First-principles data

According to AM05, hexagonal SnPt has an enthalpy of formation of -0.6 eV atom⁻¹. As measured, it has a formation enthalpy of -117 kJ/mol (give or take 0.022, at 298 K, by direct calorimetry).